formula	symmetry	system	method	theoretical band gap [eV]	experimental value
RbAcTiO4	P212121	-	DD-r²SCANH with spin-orbit coupling	7.24	-
ThNCl	P4/nmm	-	HSE06	3.54	band gap = 3.79 eV (UV-vis diffuse reflectance)
NaScO₂	Fd3̄m	-	r2SCAN	4.13	-
InCl₃	C2/m	-	HSE06	4.92	-
HgTiN₂	P6₃/mmc	-	r2SCAN	0.00	-
ZnIn₂Se₄	Pmm2	-	HSE06	1.04	ZnIn2Se4 (I-4): band gap = 1.82 eV
K2SiSe3	C2/m	-	HSE06	2.80	-
Ba₂PtAg	P2₁/m	-	r2SCAN	0.00	-
Rb₂SF₆	Fm3̄m	-	HSE06	5.07	-
Al₄GeO₂(AsO₄)₄	P1	start: r²SCAN	GW (G₀W₀@r²SCAN)	6.91	-
RbNaO	P4/nmm	-	HSE06	3.81	-
PbSnO₄	P2/c	-	r²SCAN+rVV10	0.55	-
ZnO	P4/nmm	-	HSE06	2.28	ZnO (phase not stated): band gap = 3.4 eV (bulk, experimental value)
cubic K₂SnCl₆	-	-	HSE06	3.72	-
MgTaN₂	R3̄m	-	r2SCAN	0.00	-
NaMg₄V₃O₁₂	I4̄2d	-	HSE06	4.96	-
GaAcO3	Pm-3m	-	r2SCAN	3.92	-
Be₂Ga₂S₅	P4̄	-	HSE06	3.75	-
Rb₂Zn₅O₆	P4̄m2	-	r²SCAN+rVV10	1.41	-
NaW2P3	P63/mmc	-	PBE	0.00	-
CaSbO₂I	Cmcm	start: r²SCAN	GW (G₀W₀@r²SCAN)	4.30	-
Y₂HgO₄	P3̄m1	-	HSE06	3.63	-
RbBi₂Br₇	P1̄	-	HSE06	3.70	-
AgTe₂I	P2₁/c	-	HSE06	1.70	-